tetragonal AgCuSn (I4mm) (external pressure of 4 GPa) was studied in r2SCAN, where its density of electronic states g(E) within roughly 0.2 eV on either side of the Fermi level equals 0.273 states/eV per atom and its average band velocity magnitude at E_F equals 10.85 10⁵ m/s.
Within r2SCAN, tetragonal Ag₂NiSn (P4/nmm) ((110) plane strained biaxially by +3%) is found to have a density of electronic states g(E) within roughly 0.2 eV on either side of the Fermi level of 0.465 states/eV per atom and an average in-plane stress (tensile positive) of 3.294 GPa.
As measured, unstrained SiO2 (P42/mnm) has an optical gap of 8.75 eV (single crystal, 290 K, optical absorption threshold). Within PBE, α-cristobalite SiO₂ ([110] axis strained uniaxially by -2%) is found to have a calculated lowest direct band-gap energy E_dir of 5.493 eV.
Within PBEsol, rhombohedral SrAl₂HfO₆ (R32) (external pressure of 12 GPa) is found to have a mean atomic volume of 9.6 Å³ per atom.
A sheet of Bi2Sb2Se3Te3 was studied in HSE06, where its calculated bandgap energy equals 1.17 eV.
trigonal Pb₂CGe (P3m1) (external pressure of 2 GPa) was studied in rev-vdW-DF2, where its density of electronic states g(E) within roughly 0.4 eV on either side of the Fermi level equals 0.379 states/eV per atom.
trigonal ordered Ga₀.₅Al₀.₅As (P3m1) ((0001) plane strained biaxially by +2%) was studied in SevenNet-0+D3(BJ) (machine-learned potential), where its strain energy equals 7.388 meV per atom and its average in-plane stress (tensile positive) equals 2.521 GPa.
rhombohedral W₂MoN₃ (R32) (R32 site ordering, fraction of unlike pairs = 67%) was studied in LDA, where its calculated bandgap energy equals 0.00 eV.
rhombohedral InGaO₃ (R3c) was studied in LDA, where its bulk modulus K equals 193 GPa.
monoclinic InGa₅P₃As₃ (Pm) ([100] axis strained uniaxially by -1.5%) was studied in PBEsol, where its longest Ga bond length in the first coordination shell equals 2.459 angstrom and its mean transverse normal strain equals 0.365 %.
baddeleyite TiO₂ ((100) plane strained biaxially by +2%) was studied in PBE (remark: doubtful: it includes the strain energy of another functional's geometry), where its strain energy equals -6.963 meV per atom.
Within MACE-MPA-0 (machine-learned potential), Pb3Se2Te (C2/c) (-1.6% biaxial strain in the (100) plane) is found to have a strain energy of 2.873 meV per atom and an average in-plane stress (tensile positive) of -0.905 GPa.
Within r2SCAN+rVV10, cubic Ta₄GeC₃ (P4̄3m) is found to have a mean atomic volume of 16.1 Å³ per atom.
monoclinic NiPt₃GeSi₃ (Pm) ((010) plane strained biaxially by -3.6%) was studied in r2SCAN, where its density of electronic states g(E) within roughly 0.2 eV on either side of the Fermi level equals 0.270 states/eV per atom.
Within PBEsol, tetragonal Fe₄Co₅Ni (P4/mmm) (+3% [100] uniaxial strain, lateral dimensions fixed) is found to have a density of electronic states g(E) within roughly 0.2 eV on either side of the Fermi level of 0.899 states/eV per atom, a spin polarization near the Fermi level of -65.53 %, a max. atomic spin moment m_s of 2.726 μ_B, a strain energy of 7.262 meV per atom and a uniaxial stress σ (positive in tension) of 7.206 GPa.
Within revTPSS, Sn4S7Se (R3m) (+2% uniaxial strain along [0001]) (remark: doubtful) is found to have an orientationally averaged effective hole mass (harmonic average) of 0.928 m_0.
Within PBEsol, CdZnSnO4 (Imma) is found to have a m_e* of 0.17 m_0.
tetragonal Ta₂Si (I4/mcm) ((100) plane strained biaxially by +3%) was studied in PET-OMat-S (machine-learned potential), where its strain energy equals 28.66 meV per atom and its average in-plane stress (tensile positive) equals 9.320 GPa.
Within HSE06, rhombohedral LiHTa₂O₆ (R3) is found to have a calculated lowest direct band-gap energy E_dir of 5.196 eV.
Within SevenNet-l3i5 (machine-learned potential), spinel CdAl₂O₄ is found to have a ΔE (vs. Cmcm phase) of -99.32 meV per atom.
Within r2SCAN, cubic Pb₂FeTaO₆ (Fm3̄m) (without spin polarization) is found to have a calculated bandgap energy of 0.00 eV.
Within AM05, rhombohedral CrNbC₂ (R3̄m) (remark: doubtful: it includes the strain energy of another functional's geometry) is found to have a ΔE_f of -0.22 eV/atom.
Within PBE, cubic LiCu (Pm3̄m) is found to have a density of electronic states g(E) within roughly 0.2 eV on either side of the Fermi level of 0.301 states/eV per atom, an elastic stiffness constant C11 of 41.46 GPa, an elastic stiffness constant C12 of 51.22 GPa and an elastic stiffness constant C44 of 42.16 GPa.
Experimentally, Mg0.25Zn0.75O (alloy, P63mc) has a band gap of 3.83 eV (film, optical absorption). Within r2SCAN, monoclinic ordered Mg₀.₂₅Zn₀.₇₅O (Cm) is found to have a calculated lowest direct band-gap energy E_dir of 1.760 eV.